DFT results

Crystal  Space group  System  Method  Formation energy [eV/atom]  lab value
Ni16CuSn3GePTeSe  I4mm  -  r2SCAN meta-GGA  -0.2  -
monoclinic TlCa5Co2(SeO3)8  #5  -  r2SCAN+U  -1.7  -
monoclinic Fe4Ir3Al  #11  -  r2SCAN meta-GGA  -0.3  -
tetragonal Li7BiS2  #109  -  r2SCAN+rVV10  -1.1  -
B2 TiCo  -  -  r2SCAN meta-GGA  -0.4  formation enthalpy -82.6 kJ/mol, or -0.428 eV/atom (298 K, direct synthesis calorimetry)
tetragonal Ba2PdAl2Si3S12  #140  -  r2SCAN meta-GGA  -1.2  -
triclinic HP2O3  #2  no spin  r2SCAN meta-GGA  -1.5  -
monoclinic Ca6Ag2SnTe3  #12  -  r2SCAN+rVV10  -1.0  -
trigonal Na6Zr14N21  #147  -  r2SCAN meta-GGA  -1.6  -
HgBeF4  I41/amd  -  r2SCAN meta-GGA  -2.5  -
zircon lutetium orthovanadate  -  -  HSE06 hybrid DFT  -3.1  -
tetragonal Be4N2HF  #121  -  r2SCAN+rVV10  -1.3  -
tetragonal Pd17Tl7  #123  -  r2SCAN meta-GGA  -0.2  -
cubic Ba26LaO27  #225  -  r2SCAN meta-GGA  -2.8  -
rhombohedral ZrTiW2N5  #160  -  r2SCAN meta-GGA  -1.0  -
orthorhombic Hf5PdGe2  #63  -  r2SCAN meta-GGA  -0.6  -
TiFeB6  Pmn21  -  r2SCAN meta-GGA  -0.5  -
orthorhombic Ba3ScHfZrO8F  #38  -  HSE06 hybrid DFT  -3.5  -
Zr3In2N2  R-3m  -  r2SCAN meta-GGA  -1.2  -
tetragonal gallium nitride (GaN)  #136  -  HSE06 hybrid DFT  -0.5  GaN (P63mc): formation enthalpy -160 kJ/mol
triclinic CsAuSn15Te15  #1  -  r2SCAN+rVV10  -0.3  -
Hf8Cd2Al2N5  P3m1  -  GGA-PBEsol  -1.2  -
orthorhombic Cs2Li2CuGaSe4  #21  -  r2SCAN meta-GGA  -1.2  -
monoclinic TaCo  #5  -  r2SCAN meta-GGA  -0.1  -
monoclinic Ni17V12O48  #12  -  r2SCAN+U  -1.9  -
orthorhombic MgRhSn2  #63  -  r2SCAN meta-GGA  -0.4  -
orthorhombic ZnInAsTe  #31  -  r2SCAN+rVV10  -0.4  -
MnCo5GeSi  Pmmn  -  r2SCAN meta-GGA  -0.3  -
EuAg12Cd11Ga12Te36  Cm  -  r2SCAN+rVV10  -0.4  -
trigonal Ti8P9  #164  -  r2SCAN meta-GGA  -1.2  -
Ra7Ti8O24  Pm-3m  -  r2SCAN+rVV10  -3.2  -
CuMg30AlTi8N32  P1  -  r2SCANh  -1.2  -